epsilon-TiO, Na dopant on a Ti site (6-fold site), 1/18 substitution
functional: DFT-r2SCAN
density of states within about 0.4 eV of the Fermi energy: 0.219 states/eV per atom

Pd5Se (C2/m), (010) slab, 6.5 Å thin film
functional: HISS
density of states within about 0.2 eV of the Fermi energy: 0.416 states/eV per atom

Y2Ni2Ga (Immm), (010) slab, 13.2 Å thin film
functional: mBEEF
work function: 3.7 eV

Ca2Zn2P3 (P-1), O dopant on a P site (next to 3 Ca and 4 Zn), 1/12 substitution
functional: r2SCAN+D4
remark: doubtful: the moment doesn't fit the electron count, so bands are partly filled on this k-mesh
calculated energy gap between occupied and unoccupied states: 0.000 eV

WZ InP
functional: evGW0@r2SCAN
calculated largest energy gap near the Fermi level: 1.317 eV
calculated energy gap between occupied and unoccupied states: 1.317 eV
experimental value: InP (P63mc): band gap = 1.42 eV (nanostructure, 300 K, photoluminescence)

Hf2Ge (I4/mcm), Sc substituting for Hf, 1 in 16
functional: MS-B86bl
density of states within about 0.4 eV of the Fermi energy: 0.506 states/eV per atom

Cd3Zn2SeTe4 (R3m)
functional: DFT-r2SCAN
formation energy per atom: -0.6 eV per atom

Zn5SSe3Te (R3m)
functional: DFT-HSE06
cell volume per atom: 24 Å³ per atom